crystal; symmetry; case; method; result; lab value
trigonal Se; P3₂21, trigonal; I_Se, 1 in 27; PBE+D3(BJ); "lattice constant a 4.065 Å; lattice constant c 5.228 Å; mean distance from the doped site to its 2 nearest neighbours 2.960 Å; change in volume per atom 2.273 %"; -
rhombohedral NiClBr; R3m, rhombohedral; -; PBE+D3(BJ); "lattice constant a 3.550 Å; lattice constant c 17.59 Å; density 4.515 g/cm³; mean distance to the nearest neighbour 2.444 Å; mean spacing of the layers 5.864 Å"; -
rhombohedral In₃Ga₃PAs₅; R3, rhombohedral; -; PBEsol; "lattice constant a 7.120 Å; lattice constant c 20.43 Å"; -
BN; I-4m2; Si substituting for B, under -2% of biaxial strain in the (001) plane, 25% Si; PBE; "lattice constant a 2.511 Å; lattice constant c 3.946 Å; mean distance from the doped site to its 4 nearest neighbours 1.709 Å; change in volume per atom 7.998 %"; -
α-GeS; -; -; rev-vdW-DF2; "lattice constant a 10.60 Å; lattice constant b 3.678 Å; lattice constant c 4.303 Å"; a = 10.494, b = 3.642, c = 4.305 Å (orthorhombic layered, single crystal, 300 K, single-crystal XRD, on the paper's own axes)
AlB2-type ScB₂; -; -; r2SCAN; "lattice constant a 3.144 Å; lattice constant c 3.538 Å; density 3.649 g/cm³; mean distance to the nearest neighbour 2.055 Å; mean distance from Sc to its 12 nearest neighbours 2.535 Å"; a = 3.146, c = 3.517 Å (AlB2 type), density = 3.67 g/cm³ (AlB2 type, 298 K)
tetragonal Pd₄S; P4̄2₁c, tetragonal; -; r2SCAN; "lattice constant a 5.154 Å; lattice constant c 5.626 Å; density 10.17 g/cm³; mean distance to the nearest neighbour 2.343 Å; shortest distance between two atoms 2.343 Å"; a = 5.115, c = 5.59 Å (tetragonal, Pd4Se type), density = 10.27 g/cm³ (single crystal, 298 K)
rhombohedral Ga₄Al₃PAs₆; R3m, rhombohedral; -; PBEsol; "lattice constant a 3.989 Å; lattice constant c 68.36 Å"; -